Simulation summary

rVV10 run on ErSeI (space group Pmmn), -0.5% biaxial strain in the (001) plane (remark: not the ground state) finished: magnetization M = 0.98 μB/atom
vdW-DF2 run on PtCu5 (space group P2/m) finished: calculated E_gap = 0.00 eV
r2SCAN run on tantalum tungsten boride TaW2B4 (space group No. 71), [100], [010] shear strain component = +2.25% finished: mean nearest-neighbour (NN) spacing = 2.043 Å, minimum first-shell coordination distance d_min of B = 1.823 Å, maximum first-shell bond length around boron = 1.824 Å
r2SCAN run on intermetallic TaNbCo3Ni3 (space group No. 38) finished: E_f = -0.20 eV atom⁻¹
AM05 run on intermetallic Cu4Zn3 (space group No. 71), at 2.5 GPa finished: calculated E_gap = 0.00 eV
LDA run on ZrNa2SO6 (space group No. 148) finished: calculated E_gap = 2.74 eV
r2SCAN+D3(BJ) run on GeGaSbSe (space group No. 156) finished: cell length a = 3.957 Å, cell parameter along the c axis = 8.043 Å, theoretical density = 5.224 g/cc, mean nearest-neighbour (NN) spacing = 2.490 Å
HSE06 run on Mo2SnSe4Te2 (space group No. 8) finished: N(E) within ~0.2 eV of E_F = 0.227 states/eV per atom
r2SCAN run on V2Pd2GeSi (space group Pmc21), on the lattice of Ta2Pd2GeSi finished: calculated E_gap = 0.00 eV
HSE06 run on Ru2MoNiAl4 (space group P4mm) finished: E_f = -0.63 eV atom⁻¹
LDA run on sodium niobium oxide NaNbO3 (space group No. 99), [001], [110] shear strain component = +5.4% finished: elastic strain energy = 5.745 meV atom⁻¹, τ = 3.102 GPa
r2SCAN run on chalcopyrite InCuTe2 finished: cell length a = 6.233 Å, cell parameter along the c axis = 12.49 Å, theoretical density = 5.937 g/cc, mean nearest-neighbour (NN) spacing = 2.645 Å; vs experiment: a = 6.16, c = 12.34 Å (experimental value quoted from Hahn et al.), density = 6.1 g/cm³ (chalcopyrite)
r2SCAN+rVV10 run on intermetallic Mg2CoZn3 (space group No. 166) finished: E_f = -0.11 eV atom⁻¹
r2SCAN run on Cd4Sn3Se2Te5 (space group R3m), on the lattice of Pb4Sn3Se2Te5 finished: N(E) within ~0.4 eV of E_F = 0.186 states/eV per atom
PBEsol+DMFT run on terbium manganese antimonide TbMnSb2 (space group No. 129) finished: largest long-lived d-shell local moment in the paramagnetic state = 3.405 μ_B, largest unscreened (instantaneous) d-shell local moment = 3.573 μ_B
PBEsol run on tetragonal TiBaO3, ε_[110] = -2.4%, uniaxial finished: volume per atom = 12.6 A^3/atom; vs experiment: unstrained TiBaO3 (P4mm): volume = 12.85 Å³/atom (diffraction)
SevenNet-l3i5 (machine-learned potential) run on UAsTe (space group No. 129) finished: E_f = -0.66 eV atom⁻¹
MACE-MPA-0 (machine-learned potential) run on K (space group No. 229) finished: volume per atom = 74.8 A^3/atom; vs experiment: volume = 72.23 Å³/atom (78 K, diffraction)
r2SCAN run on iron arsenide Fe3As (space group No. 221) finished: cell length a = 3.706 Å, theoretical density = 7.907 g/cc, mean nearest-neighbour (NN) spacing = 2.621 Å, minimum pair distance r_min around Fe sites = 2.621 Å
HSE06 run on intermetallic LaCuPb (space group No. 186), under biaxial strain of +1.5% in the (10-10) plane finished: calculated E_gap = 0.00 eV
PBEsol run on MgNi2O3 (space group C2/m) (remark: doubtful: two programs disagree under PBEsol) finished: E_f = -1.39 eV atom⁻¹
HSE03 run on HoPo (space group No. 139), under biaxial strain of +3% in the (001) plane finished: calculated E_gap = 0.00 eV
PET-OMat-S (machine-learned potential) run on intermetallic MnPdPtNi (space group No. 47) finished: frequency of the lowest Γ-point optical mode (negative values denote imaginary frequencies) = 119.8 cm^-1
BEEF-vdW run on intermetallic Co2Pt (space group No. 8) finished: volume per atom = 12.9 A^3/atom